Calculated properties

rubidium gold vanadium fluoride Rb2AuVF8 (Immm) by PBE+U → atomic volume 18 A^3/atom
potassium lithium niobium oxide KLiNb2O6 (R3) by r²SCAN → calculated direct band gap 4.437 eV
rhombohedral BiAlO3 (R3c), +2.4% uniaxial strain along [0001] by PET-MAD-S 1.6 (machine-learned potential) → atomic volume 11 A^3/atom
Ge3Sn (P21/m), +1.6% biaxial strain in the (001) plane by PBEsol → atomic volume 26 A^3/atom
strontium calcium hafnium oxide SrCaHf2O6 (P4/mmm) by PBE+U → conduction-band effective mass 0.50 m_0
WMoS4 (P-6m2) by PBE+D3(BJ) → lattice parameter along the a axis 3.151 angstrom, lattice parameter c 12.09 angstrom, ρ 6.517 g/cm3, avg. NN distance rNN 2.403 angstrom
TaMo2CuAl7 intermetallic (Cm) by PET-OMAD-S (machine-learned potential) → enthalpy of formation -0.2 eV/atom
Mn2GaB2 (Cmmm) by SevenNet-l3i5 (machine-learned potential) (remark: without LO-TO splitting) → top zone-centre optical mode 818 cm-1
VMnB4 (Pmmm), +2.4% biaxial strain in the (100) plane by PBE → first-shell Mn bond distance (max.) 2.336 angstrom, lattice strain perpendicular to the (100) planes -0.863 %
gallium phosphide GaP (I4mm), at 1.5 GPa by LDA (VWN) → calculated bandgap 0.0 eV; vs experiment: GaP (phase not stated) at ambient pressure: band gap = 2.25 eV (298 K, from conductivity slope or optical absorption edge, not stated which)
indium oxide In2O3 (R-3c), at 15 GPa by PBEsol → atomic volume 12 A^3/atom; vs experiment: In2O3 (R-3c) at ambient pressure: volume = 12.61 Å³/atom (diffraction)
LiPd2Cu (Fm-3m) by PBE (remark: doubtful: differences from other cells or methods may come from unequal k-meshes, smearings or other settings; without LO-TO splitting) → top zone-centre optical mode 375 cm-1
potassium silver bismuth iodide K2AgBiI6 (Fm-3m), at 2 GPa by PBE → direction-averaged hole mass mh (harmonic mean) 0.289 m_0
magnesium zinc oxide MgZnO2 (R-3m), -1% biaxial strain in the (0001) plane by PBE → lattice parameter along the a axis 3.007 angstrom, lattice parameter c 29.89 angstrom, ρ 5.179 g/cm3, avg. NN distance rNN 2.127 angstrom, shortest bond length from Zn to its first coordination sphere 2.152 angstrom, first-shell Zn bond distance (max.) 2.162 angstrom
CoNiGeSi (P21), -2% biaxial strain in the (001) plane by PET-OMat-S (machine-learned potential) → strain energy per atom 6.949 meV/atom, avg. in-plane stress (+ = tension) -4.686 GPa
CoAl intermetallic (P213) by PBEsol (remark: without LO-TO splitting) → top zone-centre optical mode 418 cm-1